Computed values

According to HSE06, monoclinic TiSi<sub>17</sub>N<sub>24</sub> in Pm has a calculated energy band gap of 4.02 eV. According to DD-RSH-CAM with spin-orbit coupling, InO in I4/mmm has a calculated energy band gap of 2.34 eV. At the HSE06 level, triclinic Bi<sub>25</sub>GaO<sub>39</sub> in P1 shows a calculated energy band gap of 3.55 eV. According to DD-r2SCANH with spin-orbit coupling, Ag2InGaTe2Se2 in C2 has a calculated energy band gap of 1.10 eV. At the r²SCAN level, orthorhombic PdTe<sub>4</sub> in Pmna shows a calculated energy band gap of 0.00 eV. At the HSE06 level, monoclinic Hg<sub>2</sub>TeO<sub>5</sub> in C2/c shows a calculated energy band gap of 0.82 eV. At the HSE06 level, 2H-WS<sub>2</sub> in P6<sub>3</sub>/mmc shows a calculated energy band gap of 1.57 eV. Experimentally, it has a band gap of 1.35 eV (layer-type). According to GGA-PBEsol, tetragonal Ca<sub>8</sub>Y in I4/mmm has a calculated energy band gap of 0.00 eV. At the HSE06 level, CuPt-ordered GaAlAs<sub>2</sub> shows a calculated energy band gap of 1.69 eV. According to r2SCAN+rVV10, hexagonal BaGa<sub>2</sub>O<sub>4</sub> in P6<sub>3</sub>22 has a calculated energy band gap of 3.63 eV. According to DD-RSH-CAM, Na2Mg2O3 in P21/c has a calculated energy band gap of 6.57 eV. According to HSE06, Ag7CdCr8Hf8S32 in Fmm2 has a calculated energy band gap of 0.00 eV. At the DD-RSH-CAM with spin-orbit coupling level, Ra5Ga6O14 in Cmc21 shows a calculated energy band gap of 5.61 eV. According to HSE06, tetragonal Sc<sub>4</sub>Ga<sub>2</sub>O in I4/mmm has a calculated energy band gap of 0.00 eV. At the HSE06 level, orthorhombic Rb<sub>2</sub>TiO(P<sub>2</sub>O<sub>7</sub>) in Pnma shows a calculated energy band gap of 5.77 eV. At the r2SCANh level, monoclinic Li<sub>12</sub>AuPa<sub>3</sub>Se<sub>16</sub> in C2 shows a calculated energy band gap of 1.18 eV. According to an optimally tuned hybrid with spin-orbit coupling, hexagonal WN<sub>2</sub> in P6<sub>4</sub>22 has a calculated energy band gap of 1.54 eV. According to QSGW, monoclinic Cd<sub>4</sub>SiSe<sub>6</sub> in Cc has a calculated energy band gap of 2.53 eV. As measured, it has a band gap of 1.74 eV (single crystal, direct, photocurrent quantum yield spectra). According to HSE06, cubic Bi<sub>12</sub>SnO<sub>20</sub> in I23 has a calculated energy band gap of 3.51 eV. As measured, it has a band gap of 2.86 eV (powder, 295 K, diffuse reflectance). At the r²SCAN level, Ba2CdSe3 in Pnma shows a calculated energy band gap of 2.15 eV. According to HSE06, rhombohedral CdAlPSe in R3m has a calculated energy band gap of 2.35 eV. According to HSE06+D3, InAs has a calculated energy band gap of 0.60 eV. In experiments on it, the band gap is 0.36 eV (cubic, 300 K). According to HSE06, orthorhombic Cu<sub>2</sub>SiO<sub>3</sub> in Cmc2<sub>1</sub> has a calculated energy band gap of 2.92 eV. At the r2SCAN+rVV10 level, tetragonal Rb<sub>2</sub>Cu<sub>2</sub>ZrS<sub>4</sub> in P4<sub>2</sub>/mcm shows a calculated energy band gap of 2.34 eV.